{"formula": "trigonal Cs3Bi2Cl9", "sg": "P-3m1", "xc": "DD-r²SCANH", "calculated energy gap [eV]": 5.27, "expt.": "Cs3Bi2Cl9 (Pnma): optical gap = 3.28 eV (the energy of the exciton peak, at room temperature, by spectroscopic ellipsometry, on a single crystal)"}
{"formula": "Ga4Al2N4SbP", "sg": "Cm", "case": "+3% biaxial strain in the (100) plane", "xc": "DFT-LDA", "calculated energy gap [eV]": 0.00}
{"formula": "Hf₂TaNbS₄Se₄", "sg": "No. 12", "xc": "HISS", "calculated energy gap [eV]": 0.00}
{"formula": "Cd₂In₂O₅", "sg": "No. 160", "xc": "hybrid DFT (HSE06)", "calculated energy gap [eV]": 1.60}
{"formula": "LiAgGa2S4", "sg": "I-42m", "case": "-1.2% biaxial strain in the (001) plane", "xc": "hybrid DFT (HSE06)", "calculated energy gap [eV]": 2.64}
{"formula": "BSF", "sg": "No. 156", "case": "on the lattice of BSeF", "xc": "DD-PBE0", "calculated energy gap [eV]": 5.67}
{"formula": "CdInPSe", "sg": "No. 160", "xc": "HISS", "calculated energy gap [eV]": 1.76}
{"formula": "ordered Ba₀.₅Ca₀.₅O₂", "sg": "No. 12", "xc": "DD-PBE0+SOC", "calculated energy gap [eV]": 5.71}
{"formula": "hexagonal perovskite Ba₅Ta₄O₁₅", "case": "+1.6% uniaxial strain along [1-100]", "xc": "r²SCAN+SOC", "calculated energy gap [eV]": 3.55, "expt.": "Ba5Ta4O15 (P-3m1): band gap = 4.06 eV (undoped)"}
{"formula": "ordered Ga₀.₅Al₀.₅As", "sg": "No. 156", "case": "+1.5% biaxial strain in the (0001) plane, other dimensions held", "xc": "hybrid DFT (HSE06)", "calculated energy gap [eV]": 1.38}
{"formula": "Cd₃PBrI₂", "sg": "No. 6", "xc": "optB86b-vdW", "calculated energy gap [eV]": 1.22}
{"formula": "Pt₄Pd₃Si", "sg": "No. 139", "xc": "hybrid DFT (HSE06)", "calculated energy gap [eV]": 0.00}
{"formula": "zincblende GaN", "case": "+3% biaxial strain in the (110) plane", "xc": "hybrid DFT (HSE06)", "calculated energy gap [eV]": 2.46, "expt.": "unstrained GaN (sphalerite, F-43m): band gap = 3.27 eV"}
{"formula": "B₃N₂P", "sg": "No. 44", "xc": "evGW0@r²SCAN", "calculated energy gap [eV]": 1.84}
{"formula": "CsLiTiF₆", "sg": "No. 149", "xc": "DSH", "calculated energy gap [eV]": 11.28}
{"formula": "cassiterite (SnO₂)", "case": "+3% biaxial strain in the (100) plane, other dimensions held", "xc": "mBJ", "calculated energy gap [eV]": 2.33, "expt.": "unstrained SnO2 (P42/mnm): band gap = 3.5 eV (approximate)"}
{"formula": "PtSeTe", "sg": "No. 164", "case": "-2.25% uniaxial strain along [1-100]", "xc": "HSE06+D3(BJ)", "calculated energy gap [eV]": 0.00}
{"formula": "Cs₂NaRhF₆", "sg": "No. 225", "case": "+4.5% biaxial strain in the (001) plane", "xc": "r²SCAN50", "calculated energy gap [eV]": 8.81}
{"formula": "NiTe", "sg": "R-3m", "xc": "optB86b-vdW", "calculated energy gap [eV]": 0.00}
{"formula": "K₂MgTe₂", "sg": "No. 72", "case": "on the lattice of K2CdTe2", "xc": "PBEsol+D3(BJ)", "calculated energy gap [eV]": 2.21}
{"formula": "Ta₄Al₃", "sg": "No. 191", "xc": "hybrid DFT (HSE06)", "calculated energy gap [eV]": 0.00}
{"formula": "W₂HfSi₂C₅", "sg": "No. 156", "xc": "SCAN+rVV10", "calculated energy gap [eV]": 0.00}
{"formula": "CrIrTe", "sg": "Cmcm", "case": "+1.2% shear strain between [010] and [001]", "xc": "DFT (PBEsol)", "calculated energy gap [eV]": 0.00}
{"formula": "NaAlSe₂", "sg": "No. 15", "xc": "hybrid DFT (HSE06)", "calculated energy gap [eV]": 3.58}
{"formula": "Cs₂MoOCl₅", "sg": "No. 107", "xc": "SCAN0", "calculated energy gap [eV]": 4.05}
{"formula": "AgNi2VS4", "sg": "P-42m", "case": "-1.2% uniaxial strain along [110]", "xc": "optB86b-vdW", "calculated energy gap [eV]": 0.00}
{"formula": "Y₂SSe₂", "sg": "No. 71", "case": "on the lattice of Sc2SSe2", "xc": "SCAN", "calculated energy gap [eV]": 0.73}
{"formula": "HgO", "sg": "No. 154", "case": "+2.4% uniaxial strain along [0001]", "xc": "r²SCAN+D3(BJ)", "remark": "doubtful: two programs disagree under rVV10", "calculated energy gap [eV]": 1.67, "expt.": "unstrained HgO (Pnma): band gap = 2.15 eV (300 K)"}
{"formula": "BaAsF", "sg": "No. 63", "case": "+2% biaxial strain in the (001) plane, other dimensions held", "xc": "HSEsol+SOC", "calculated energy gap [eV]": 0.00}
{"formula": "ordered Mg₀.₇₅Zn₀.₂₅Se", "sg": "No. 121", "xc": "r²SCAN+rVV10", "calculated energy gap [eV]": 2.91}
{"formula": "Mg₂SiO₄", "sg": "No. 122", "case": "at 1.5 GPa", "xc": "hybrid DFT (HSE06)", "calculated energy gap [eV]": 6.63, "expt.": "Mg2SiO4 (forsterite, Pnma) at ambient pressure: band gap = 7.8 eV"}
{"formula": "ScGaAl₂N₄", "sg": "No. 65", "case": "+1.5% uniaxial strain along [100], other dimensions held", "xc": "DFT-LDA", "calculated energy gap [eV]": 1.97}